Measurements on ZnV2O6 (C2) find a volume of 11.07 Å³/atom (diffraction).
Task: estimate the r2SCAN result for brannerite-type ZnV2O6.
Answer: atomic volume 11.1 A^3/atom

Task: estimate the r2SCAN result for tetragonal Pd5AlSe2 [I4/mmm].
Answer: atomic volume 18.2 A^3/atom

Q: What does r2SCAN give for monoclinic Ba11Mg8Bi14 [C2/m]?
A: The atomic volume is 36.8 A^3/atom.

Q: What does r2SCAN+U give for CaLaCrMoO6 [Pc]?
A: The atomic volume is 12.0 A^3/atom.

Task: estimate the r2SCAN+rVV10 result for Hg5Te4S [R3m].
Answer: atomic volume 32.8 A^3/atom

Measurements on BaSiN2 (Cmce) find a volume of 15.09 Å³/atom (150 K, diffraction).
Task: estimate the r2SCAN result for orthorhombic BaSiN2 [Cmce].
Answer: atomic volume 15.2 A^3/atom

Q: What does r2SCAN+U give for tetragonal CuMg7O8 [P4/mmm]?
A: The atomic volume is 9.3 A^3/atom.

Q: What does MS2 give for orthorhombic LiN [Immm]?
A: The atomic volume is 8.9 A^3/atom.

Q: What does r2SCAN give for monoclinic FeRhS4 [P21/c]?
A: The atomic volume is 14.3 A^3/atom.

Experimentally, BaVS3 (Cmc21) has a volume of 21.73 Å³/atom (diffraction).
Task: estimate the r2SCAN result for orthorhombic BaVS3 [Cmc21].
Answer: atomic volume 23.3 A^3/atom

In the lab, ScAg2In (Fm-3m) shows a volume of 18.97 Å³/atom (diffraction).
Q: What does r2SCAN give for L21 ScAg2In?
A: The atomic volume is 19.1 A^3/atom.

Q: What does r2SCAN+rVV10 give for monoclinic LaMoO4 [P21/c]?
A: The atomic volume is 13.2 A^3/atom.

Q: What does HSE06 give for MgPt3O6 [Cmmm]?
A: The atomic volume is 11.1 A^3/atom.

Task: estimate the r2SCAN result for monoclinic CoOsS4 [P21/c].
Answer: atomic volume 14.6 A^3/atom

Q: What does r2SCAN give for C14 Laves phase NbFe2 [P63/mmc]?
A: The atomic volume is 13.7 A^3/atom.

In the lab, ErVO4 (I41/amd) shows a volume of 13.17 Å³/atom (diffraction).
Q: What does r2SCAN give for zircon-type ErVO4?
A: The atomic volume is 12.9 A^3/atom.

Task: estimate the r2SCAN result for AuSb [Fm-3m].
Answer: atomic volume 23.1 A^3/atom

Q: What does r2SCAN+U give for orthorhombic KNaMnO2 [Cccm]?
A: The atomic volume is 15.5 A^3/atom.

Q: What does r2SCAN+rVV10 give for Pb3Te4 [R-3m]?
A: The atomic volume is 33.9 A^3/atom.

Q: What does r2SCAN give for tetragonal BaLa8Co4 [I4/m]?
A: The atomic volume is 31.9 A^3/atom.

Task: estimate the HSE06+D3 result for rhombohedral CaBi2Se4 [R-3m].
Answer: atomic volume 26.8 A^3/atom

Task: estimate the r2SCAN result for HfZr2C3 [P-3m1].
Answer: atomic volume 12.9 A^3/atom

Q: What does r2SCANh give for monoclinic Sr2W3O10 [C2/m]?
A: The atomic volume is 12.8 A^3/atom.

Q: What does r2SCAN+rVV10 give for MgCN2 [R-3m]?
A: The atomic volume is 10.7 A^3/atom.